cubic Ru (Fm-3m, no. 225) by GGA-PBEsol => elastic constant C44 271.4 GPa, Poisson's ratio (Hill average) 0.252, longitudinal speed of sound in a polycrystal 7.010 km/s, transverse speed of sound in a polycrystal 4.037 km/s, elastic Debye temperature 562.2 K; vs experiment: Ru (P63/mmc): longitudinal speed of sound 6530 m/s, Debye temperature 600 K (0 K); Ru (hcp, P63/mmc): Poisson's ratio 0.25 (298 K, annealed), transverse speed of sound 3740 m/s, or 3.74 km/s
orthorhombic GeC<sub>2</sub>O<sub>6</sub> (C222, no. 21) by r²SCAN => volume 10 Å³/atom
orthorhombic Sc<sub>2</sub>AlN<sub>3</sub> (Immm, no. 71), +1.5% biaxial strain in the (001) plane by CHGNet 0.3.0+D3(BJ) (machine-learned potential) => volume 10 Å³/atom
orthorhombic MnFe<sub>3</sub> (Pmm2, no. 25), -1.6% biaxial strain in the (010) plane by GGA-PBEsol => lattice constant a 2.399 Å, lattice constant b 3.887 Å, lattice constant c 4.150 Å, density 9.547 g/cm³, mean distance to the nearest neighbour 2.382 Å, shortest distance from Mn to its first shell of neighbours 2.381 Å
CSi5 (P3m1) by GGA-PBE => lattice constant a 3.617 Å, lattice constant c 9.032 Å, density 2.474 g/cm³, mean distance to the nearest neighbour 2.142 Å
monoclinic K<sub>2</sub>TaNbO<sub>6</sub> (Pm, no. 6) by r²SCAN (remark: doubtful) => hole mass (harmonic mean over directions) 1.524 m_e
wurtzite SiGe by GGA-PBE => shear modulus (Hill average) 54.96 GPa, Young's modulus (Hill average) 132.5 GPa, energy relative to the P3m1 structure 4.82 meV/atom
hexagonal KCo<sub>2</sub>In<sub>9</sub> (P6/mmm, no. 191), at 2 GPa by PET-MAD-S 1.6 (machine-learned potential) => volume 23 Å³/atom; vs experiment: KCo2In9 (P6/mmm) at ambient pressure: volume 23.63 Å³/atom (293 K, diffraction)
orthorhombic PtSi (Pnma), +2% uniaxial strain along [100] by GGA-PBE => volume 15 Å³/atom; vs experiment: unstrained PtSi (Pnma): volume 14.95 Å³/atom (diffraction)
SnO2 (P3121) by GGA-PBEsol => lowest optical phonon at the zone centre (negative if imaginary) 96.22 cm⁻¹, mean electronic relative permittivity 3.971, long-wavelength refractive index (mean over directions) 1.993; vs experiment: SnO2 (P42/mnm): refractive index 2.09 (at 589 nm); SnO2 (rutile, P42/mnm): electronic permittivity 3.92 (low temperature)
monoclinic Ta<sub>2</sub>S<sub>5</sub> (P2/m, no. 10), at 3 GPa by rev-vdW-DF2 => density of states within about 0.2 eV of the Fermi level 0.532 states/eV per atom
PbHgSSe (P4/mmm) by PET-OMat-S (machine-learned potential) => bulk modulus 50 GPa
TiSnTeSSe2, sheet by HSE (remark: doubtful: the step to a band edge, which was taken from another method's bands, may not hold here) => electron affinity 5.6 eV
tetragonal LuIn<sub>2</sub>Ga (P4/mmm, no. 123) by SevenNet-0 (machine-learned potential) => energy of formation -0.4 eV/atom
Ge2SiC (P-6m2), at 6 GPa by PBE0 => computed band gap 0.0 eV
monoclinic TaNb<sub>2</sub>VO<sub>10</sub> (Pm, no. 6), -2% uniaxial strain along [010] by r²SCAN => computed smallest direct gap 2.136 eV
LaCuOS (P4/nmm) by GGA-PBE => computed smallest direct gap 1.692 eV; vs experiment: band gap 3.1 eV (298 K)
rhombohedral Mg<sub>3</sub>ZnO<sub>4</sub> (R-3m, no. 166) by MACE-MPA-0 (machine-learned potential) => bulk modulus 154 GPa
orthorhombic Cd<sub>7</sub>HgSe<sub>6</sub>Te<sub>2</sub> (Amm2, no. 38) by GGA-PBEsol => volume 30 Å³/atom
tetragonal ZrAgSiAs (P4/nmm, no. 129) by SevenNet-l3i5 (machine-learned potential) (remark: without LO-TO splitting) => top optical phonon 313 cm-1
orthorhombic AgCuS (Cmcm, no. 63) by PET-OMat-S (machine-learned potential) => shear modulus (Hill average) 13.42 GPa, Young's modulus (Hill average) 36.49 GPa, Poisson's ratio (Hill average) 0.360, longitudinal speed of sound in a polycrystal 3.209 km/s, transverse speed of sound in a polycrystal 1.501 km/s, elastic Debye temperature 188.8 K
TiTaO4 (Cmmm) by MACE-MPA-0 (machine-learned potential) => volume 11 Å³/atom
tetragonal Na<sub>2</sub>MgZnAs<sub>2</sub> (P-4m2, no. 115), +2% biaxial strain in the (001) plane by GGA-PBEsol => computed band gap 0.5 eV
trigonal ScCuO<sub>2</sub> (P3m1, no. 156) by GGA-PBEsol (remark: doubtful) => hole mass (harmonic mean over directions) 6.146 m_e
tetragonal KMgYN<sub>2</sub> (P-4m2, no. 115) by GGA-PBEsol (remark: without LO-TO splitting) => top optical phonon 510 cm-1
Ba2NaReO6 (Fm-3m) by GGA-PBEsol => volume 14 Å³/atom; vs experiment: volume 14.18 Å³/atom (diffraction)
orthorhombic Fe<sub>3</sub>Pt<sub>2</sub>Ni<sub>3</sub> (Pmmm, no. 47), +1.5% shear strain between [100] and [010] by GGA-PBE => net moment 1.4 μB/atom
monoclinic Mn<sub>2</sub>AlP (P2<sub>1</sub>, no. 4) by PET-OMat-S (machine-learned potential) => lowest optical phonon at the zone centre (negative if imaginary) 162.5 cm⁻¹
tetragonal Ta<sub>3</sub>W<sub>3</sub>N<sub>4</sub> (P4mm, no. 99), +0.5% uniaxial strain along [110] by MACE-MPA-0 (machine-learned potential) => volume 12 Å³/atom
hexagonal MoWS<sub>4</sub> (P-6m2, no. 187), +1% biaxial strain in the (0001) plane by PBE+D3(BJ) => energy relative to the unstrained cell 3.112 meV/atom, mean in-plane stress, positive in tension 2.821 GPa
rhombohedral CaZnFe<sub>4</sub>O<sub>8</sub> (R3m, no. 160), -4.5% uniaxial strain along [1-100] by GGA-PBE (remark: doubtful: the cells may differ in a second way, such as a distortion that only some of them made, so their differences needn't come from the stated change) => mean distance to the nearest neighbour 1.950 Å, shortest distance from Fe to its first shell of neighbours 1.901 Å, longest distance from Fe to its first shell of neighbours 2.312 Å, mean transverse strain 1.616 %
monoclinic BiNbBr<sub>8</sub> (C2/m, no. 12) by LDA (remark: doubtful: it includes the strain energy of another functional's geometry) => energy of formation -1.0 eV/atom